Simulation summary

r²SCAN gives Gd2HfO5 [Cmcm] (remark: without LO-TO splitting) a top zone-centre optical mode of 700 cm⁻¹.
r2SCAN+U gives Sr6ScCr(BO3)6 [R-3] (remark: without LO-TO splitting) a top zone-centre optical mode of 1317 cm⁻¹.
r²SCAN predicts that Ca4PtO6 [R-3c] (remark: without LO-TO splitting) has a top zone-centre optical mode of 628 cm⁻¹.
r2SCAN+rVV10 gives GaGeSe [R-3m, no. 166] (remark: without LO-TO splitting) a top zone-centre optical mode of 308 cm⁻¹.
r²SCAN predicts that K3Nb(O2)4 [I-42m] (remark: without LO-TO splitting) has a top zone-centre optical mode of 911 cm⁻¹. Measurements on K3Nb(O2)4 (I-42m) find a highest zone-centre phonon of 840 cm⁻¹ (powder, room-temperature Raman).
r2SCAN+rVV10 predicts that Mg3ZnSe4 [P-43m] (remark: without LO-TO splitting) has a top zone-centre optical mode of 313 cm⁻¹.
r2SCAN+U gives La2NiO6Zn [C2/m, no. 12] (remark: without LO-TO splitting) a top zone-centre optical mode of 660 cm⁻¹.
r²SCAN gives B6Ba2O12Pb [R-3c, no. 167] (remark: without LO-TO splitting) a top zone-centre optical mode of 1526 cm⁻¹.
r2SCAN+rVV10 predicts that Cs2Pd3Te4 [Fmmm, no. 69] (remark: without LO-TO splitting) has a top zone-centre optical mode of 213 cm⁻¹.
r²SCAN gives SrMgP2O7 [P21/c] (remark: without LO-TO splitting) a top zone-centre optical mode of 1192 cm⁻¹.
r²SCAN predicts that CaC2-type barium dicarbide (remark: without LO-TO splitting) has a top zone-centre optical mode of 1892 cm⁻¹. In the lab, BaC2 (I4/mmm) shows a highest zone-centre phonon of 1832 cm⁻¹ (powder).
r²SCAN gives CFSr [C2/m, no. 12] (remark: without LO-TO splitting) a top zone-centre optical mode of 1930 cm⁻¹.
r²SCAN gives monoclinic digallium trisulfide [Cc, no. 9] (remark: without LO-TO splitting) a top zone-centre optical mode of 405 cm⁻¹. In experiments on it, the highest zone-centre phonon is 411 cm⁻¹ (powder, infrared spectroscopy).
r2SCAN+U predicts that barium nickel tantalate [P-3m1, no. 164] (remark: without LO-TO splitting) has a top zone-centre optical mode of 813 cm⁻¹.
r²SCAN gives AgB2O4 [I-42d] (remark: without LO-TO splitting) a top zone-centre optical mode of 1136 cm⁻¹.
r²SCAN predicts that Al2Ba5O13Y2Zr [P63/mmc, no. 194] (remark: has imaginary modes; without LO-TO splitting) has a top zone-centre optical mode of 1019 cm⁻¹.